First-principles data

A7 Sb was studied in DFT (PBEsol), where its shear modulus (Hill average) equals 29.29 GPa, its Young's modulus (Hill average) equals 72.08 GPa, its elastic constant C11 equals 100.9 GPa, its elastic constant C12 equals 27.61 GPa, its elastic constant C13 equals 27.66 GPa and its elastic constant C33 equals 52.49 GPa. As measured, it has a shear modulus of 20 GPa (trigonal), a Young's modulus of 77.5 GPa, a C11 of 101 GPa (trigonal, single crystal, 298 K), a C12 of 30.9 GPa (single crystal, 298 K), a C13 of 26.1 GPa (trigonal, single crystal, 298 K, adiabatic) and a C33 of 42.7 GPa (trigonal, single crystal, 298 K, adiabatic).
Within DFT (PBEsol), scheelite-type PbWO₄ is found to have a shear modulus (Hill average) of 25.51 GPa, a Young's modulus (Hill average) of 68.70 GPa, an elastic constant C11 of 114.2 GPa, an elastic constant C12 of 71.45 GPa and an elastic constant C13 of 53.23 GPa.
Within PET-OMat-S (machine-learned potential), Fe6CoNi [Amm2] is found to have a shear modulus (Hill average) of 76.70 GPa, a Young's modulus (Hill average) of 198.4 GPa, a Poisson's ratio (Hill average) of 0.293, a longitudinal speed of sound in a polycrystal of 5.668 km/s, a transverse speed of sound in a polycrystal of 3.066 km/s and an elastic Debye temperature of 451.1 K.
Within MACE-MPA-0 (machine-learned potential), Ta₄FeTe₄Se₄ [F4̄3m, #216] (remark: not the ground state) is found to have a shear modulus (Hill average) of 28.12 GPa, a Young's modulus (Hill average) of 74.30 GPa, an elastic constant C11 of 103.7 GPa, an elastic constant C12 of 51.92 GPa, an elastic constant C44 of 29.72 GPa and a Poisson's ratio (Hill average) of 0.321.
Within DFT (PBEsol), cubic perovskite CsHgF₃ [Pm3̄m, #221] is found to have a shear modulus (Hill average) of 17.66 GPa, a Young's modulus (Hill average) of 48.02 GPa, an elastic constant C11 of 93.94 GPa, an elastic constant C12 of 38.49 GPa and an elastic constant C44 of 12.95 GPa.
HfV₃O₈ [C2/m, #12] was studied in PET-OMat-S (machine-learned potential), where its shear modulus (Hill average) equals 107.8 GPa and its Young's modulus (Hill average) equals 277.9 GPa.
Fe2Co3Pt [Cmmm] was studied in EAM (force field) (remark: doubtful: the cell is unstable against strain in DFT), where its shear modulus (Hill average) equals 77.81 GPa, its Young's modulus (Hill average) equals 209.4 GPa, its Poisson's ratio (Hill average) equals 0.345, its longitudinal speed of sound in a polycrystal equals 5.306 km/s, its transverse speed of sound in a polycrystal equals 2.578 km/s and its elastic Debye temperature equals 382.9 K.
ordered MgS₀.₅Se₀.₅ [P3m1, #156] was studied in DFT (PBE), where its shear modulus (Hill average) equals 17.62 GPa, its Young's modulus (Hill average) equals 47.31 GPa, its elastic constant C11 equals 75.92 GPa, its elastic constant C12 equals 41.27 GPa and its elastic constant C13 equals 35.19 GPa.
Within MACE-MPA-0 (machine-learned potential), Cu₂CaSnSe₄ [I4̄2m, #121] is found to have a shear modulus (Hill average) of 9.27 GPa, a Young's modulus (Hill average) of 26.08 GPa, an elastic constant C11 of 60.26 GPa, an elastic constant C12 of 46.60 GPa, an elastic constant C13 of 41.14 GPa and an elastic constant C33 of 49.15 GPa.
NiAgRu₂ [P4mm, #99] was studied in SevenNet-0 (machine-learned potential), where its shear modulus (Hill average) equals 41.02 GPa, its Young's modulus (Hill average) equals 114.8 GPa, its elastic constant C11 equals 259.0 GPa, its elastic constant C12 equals 113.8 GPa, its elastic constant C13 equals 193.5 GPa and its elastic constant C33 equals 230.3 GPa.
Within SevenNet-l3i5 (machine-learned potential), TiWGe₂Si₂ [C2, #5] is found to have a shear modulus (Hill average) of 73.91 GPa and a Young's modulus (Hill average) of 193.6 GPa.
Cu [Fm3̄m, #225] was studied in PET-OMat-S (machine-learned potential), where its shear modulus (Hill average) equals 48.92 GPa, its Young's modulus (Hill average) equals 131.9 GPa, its elastic constant C11 equals 177.9 GPa, its elastic constant C12 equals 128.9 GPa and its elastic constant C44 equals 77.52 GPa. Experiment gives it a shear modulus of 46.4 GPa (polycrystal, 293 K, annealed electrolytic copper), a Young's modulus of 120 GPa (fcc), a C11 of 168 GPa (fcc, single crystal, 298 K), a C12 of 122.1 GPa (single crystal, 298 K) and a C44 of 75.4 GPa (at room temperature, by averaging published measurements, on single crystals).
In3PAs2 [I-4m2] was studied in GFN1-xTB (tight binding), where its shear modulus (Hill average) equals 16.87 GPa, its Young's modulus (Hill average) equals 46.08 GPa, its elastic constant C11 equals 84.44 GPa, its elastic constant C12 equals 37.60 GPa, its elastic constant C13 equals 49.69 GPa and its elastic constant C33 equals 72.81 GPa.
Within rigid-ion Morse (force field), SnSiO4 [P-3m1] is found to have a shear modulus (Hill average) of 26.78 GPa, a Young's modulus (Hill average) of 73.23 GPa, an elastic constant C11 of 120.9 GPa, an elastic constant C12 of 64.16 GPa, an elastic constant C13 of 70.31 GPa and an elastic constant C33 of 201.4 GPa.
Sr₂ZrSnO₆ [Pmm2, #25] was studied in rigid-ion Morse (force field) (remark: doubtful), where its shear modulus (Hill average) equals 97.40 GPa, its Young's modulus (Hill average) equals 244.9 GPa, its Poisson's ratio (Hill average) equals 0.257, its longitudinal speed of sound in a polycrystal equals 7.216 km/s, its transverse speed of sound in a polycrystal equals 4.125 km/s and its elastic Debye temperature equals 566.7 K.
AuLiI₂ [R3m, #160] was studied in DFT (PBEsol), where its shear modulus (Hill average) equals 5.75 GPa, its Young's modulus (Hill average) equals 16.00 GPa, its elastic constant C11 equals 40.54 GPa, its elastic constant C12 equals 27.15 GPa and its elastic constant C13 equals 16.71 GPa.
Ti₃VO₆ [Pm, #6] was studied in PET-OMat-S (machine-learned potential) (remark: doubtful: it relaxed to a cell whose proportions differ from the given one's by over 8%), where its shear modulus (Hill average) equals 48.78 GPa and its Young's modulus (Hill average) equals 126.8 GPa.
Within MACE-MPA-0 (machine-learned potential), Ga₂AlP₂N [P3m1, #156] is found to have a shear modulus (Hill average) of 48.17 GPa, a Young's modulus (Hill average) of 124.3 GPa, an elastic constant C11 of 158.8 GPa, an elastic constant C12 of 58.87 GPa, an elastic constant C13 of 63.17 GPa and an elastic constant C33 of 210.7 GPa.
ZrSiO₄ [Cmmm, #65] was studied in DFT (PBE), where its shear modulus (Hill average) equals 121.0 GPa, its Young's modulus (Hill average) equals 309.0 GPa, its Poisson's ratio (Hill average) equals 0.277, its longitudinal speed of sound in a polycrystal equals 9.030 km/s and its transverse speed of sound in a polycrystal equals 5.015 km/s. As measured, ZrSiO4 (I41/amd) has a shear modulus of 109.3 GPa (single crystal, 295 K, Voigt-Reuss-Hill average of measured adiabatic elastic constants). As measured, ZrSiO4 (phase not stated) has a Poisson's ratio of 0.25 (298 K). As measured, ZrSiO4 (zircon, I41/amd) has a Young's modulus of 230 GPa (298 K) and a transverse speed of sound of 4.828 km/s (single crystal, 298 K, Hill average from single-crystal elastic constants, ultrasonic pulse). As measured, ZrSiO4 (zircon, metamict) has a longitudinal speed of sound of 8.308 km/s (single crystal, 298 K, metamict (radiation-damaged), Hill average from single-crystal elastic constants, ultrasonic pulse).
cubic GaP was studied in DFT (PBE), where its shear modulus (Hill average) equals 50.81 GPa, its Young's modulus (Hill average) equals 124.9 GPa, its elastic constant C11 equals 125.2 GPa, its elastic constant C12 equals 52.78 GPa and its elastic constant C44 equals 63.74 GPa. When it is measured, the shear modulus is 58 GPa (zincblende, isotropic polycrystal average), the Young's modulus is 140 GPa, the C11 is 142 GPa (293 K), the C12 is 62.53 GPa (zincblende, single crystal, 300 K, n-type, 1-8e16 cm-3) and the C44 is 71.43 GPa.
Within SevenNet-l3i5 (machine-learned potential), ScCu₂AlO₄ [P3̄m1, #164] is found to have a shear modulus (Hill average) of 50.65 GPa, a Young's modulus (Hill average) of 136.4 GPa, an elastic constant C11 of 199.5 GPa, an elastic constant C12 of 83.97 GPa, an elastic constant C13 of 98.12 GPa and an elastic constant C33 of 465.8 GPa.
CsKNb2O6 [P4/mmm] was studied in MACE-MPA-0 (machine-learned potential), where its shear modulus (Hill average) equals 100.6 GPa, its Young's modulus (Hill average) equals 249.2 GPa, its elastic constant C11 equals 291.2 GPa, its elastic constant C12 equals 103.9 GPa, its elastic constant C13 equals 80.32 GPa and its elastic constant C33 equals 314.5 GPa.
wurtzite GaN [P63mc] was studied in DFT (PBEsol), where its shear modulus (Hill average) equals 108.2 GPa, its Young's modulus (Hill average) equals 272.4 GPa, its elastic constant C11 equals 346.1 GPa, its elastic constant C12 equals 127.3 GPa and its elastic constant C13 equals 91.65 GPa. In experiments on it, the shear modulus is 121 GPa (wurtzite, single crystal, indentation), the Young's modulus is 287 GPa (wurtzite), the C11 is 374 GPa (wurtzite), the C12 is 145 GPa (298 K) and the C13 is 106 GPa (wurtzite, single crystal, bulk).
Within DFT (PBE), CdHgZnSe₃ [P3m1, #156] is found to have a shear modulus (Hill average) of 16.55 GPa, a Young's modulus (Hill average) of 44.39 GPa, an elastic constant C11 of 67.71 GPa, an elastic constant C12 of 37.09 GPa, an elastic constant C13 of 31.34 GPa and an elastic constant C33 of 85.09 GPa.